Computed values

Calculations on MgLi2SiSe4 [Pna21, no. 33] with r²SCAN+rVV10 yield a density ρ of 3.38 g/cc, an E_hull (compound itself excluded from the hull) of 0 meV/atom and a cohesive energy of the solid of 3.71 eV/atom.

Calculations on PdCoCs2F6 [P4/mmm, no. 123] with r²SCAN+U yield a volume of 15.9 Å³/atom.

Calculations on Pa4GdN5 [P4/nmm, no. 129] with DFT (r2SCAN) (remark: the magnetic order is undecided) yield a maximum atomic magnetic moment μ_max of 6.92 μ_B, a saturation magnetic polarisation Js of 0.53 T, a Fermi-level spin polarization magnitude of 0.0 % and an energy of the lowest non-ferromagnetic order relative to the ferromagnetic state of 0.0 meV per magnetic atom.

With G₀W₀@HSE06, we obtain for CsRbH2 [P4/mmm] (start: HSE06) a lowest direct QP gap from one-shot GW starting from HSE06 of 4.79 eV and an excess of the smallest direct quasiparticle bandgap over the fundamental one in one-shot GW from HSE06 of 0.00 eV.

Measurements on SrPbO3 (Pnma) find a formation enthalpy of -949.4 kJ/mol (powder, 298.15 K, isoperibol solution calorimetry in 6M HCl). With DFT (r2SCAN), we obtain for strontium metaplumbate [R-3, no. 148] an E_form of -1.91 eV/atom.

With DFT (r2SCAN), we obtain for ThPtSn [F-43m] a magnetic moment of 0.00 μB/atom.

With a fit to the RPA's screening (on r²SCAN's bands), we obtain for MgCeF6 [Fm-3m, no. 225] an inverse range of the dielectric screening of 1.31 Å⁻¹.

As measured, CuFeS2 (I-42d) has a Néel temperature of 550 °C (chalcopyrite). With r²SCAN fit to orders, Monte Carlo, we obtain for chalcopyrite copper iron disulfide (transition: Néel) a T_N (fit to magnetic configurations) of 866 K.

With DFT (r2SCAN), we obtain for LiSi2N3 [Cmc21, no. 36] an E_form of -1.32 eV/atom.

With a study of an altermagnet's splitting in HSE06 (with r²SCAN+U's k-mesh correction), we obtain for iron monoxide [C2/c, no. 15] an average altermagnetic spin splitting (HSE06) of 0.035 eV.

With the learned potential PET-MAD (at r²SCAN's structures), we obtain for Zr5SiSb3 [P63/mcm] a formation energy predicted by a machine-learning potential of -0.888 eV/atom, a MLIP energy relative to the mixture or to the other trial of -6 meV/atom and a pressure predicted by a machine-learning interatomic potential for the DFT-relaxed cell of 1 GPa.

Calculations on Fe4EuSrP4 [P4/mmm, no. 123] with DFT (r2SCAN) yield a volume of 17.1 Å³/atom.

With PBEsol+DMFT at 600 K, paramagnetic, we obtain for tripotassium hexafluorocobaltate [I4/m, no. 87] (double counting: following, kelvin: 600) a maximum single-axis long-lived local moment of the paramagnetic phase from DMFT of 3.8 μ_B and a largest instantaneous local magnetic moment along one axis from DMFT of 3.82 μ_B.

Calculations on Fe2RbBr7 [C2, no. 5] with r²SCAN+rVV10 yield a density ρ of 3.92 g/cc and a cohesive energy of the solid of 3.08 eV/atom.

With DFT (PBE), we obtain for Lu2CsS2I3 [C2/m, no. 12] an E_form of -1.68 eV/atom.

Calculations on Bi2Mg2Ba2O [I4/mmm, no. 139] with r²SCAN+rVV10 yield a rigidity modulus of 26 GPa and an elastic modulus of 64 GPa.

With DFT (PBEsol), we obtain for Ni5Co12Y2 [R3m, no. 160] a density ρ of 8.51 g/cc and a total density of states (TDOS) at EF of 1.06 per eV per atom.

Calculations on Be2RuNi [Fm-3m, no. 225] with DFT (r2SCAN) yield a volume of 9.7 Å³/atom.

Calculations on YbSbO4 [P2/c, no. 13] with DFT (PBEsol) yield a f-electron excitation energy to the unoccupied bands in the Hubbard-I approximation of 7.1 eV.

With r²SCAN+rVV10, we obtain for CrOsBr8 [P2] a volume of 27.6 Å³/atom.

Calculations on Be2BaO3 [P6/mmm, no. 191] with hybrid DFT (HSE06) yield a magnetic moment of 0.00 μB/atom.

With the free ion's multiplets, we obtain for EuBa2SbO6 [I4/m, no. 87] an effective magnetic moment of the free f ion at room temperature of 3.1 μ_B.

Calculations on elpasolite GaKRb2F6 [Fm-3m, no. 225] with hybrid DFT (HSE06) yield a calculated VBM–CBM gap of 8.43 eV.

Calculations on CdBiO2I [C2/m, no. 12] with DFT (PBE) yield a magnetic moment of 0.00 μB/atom.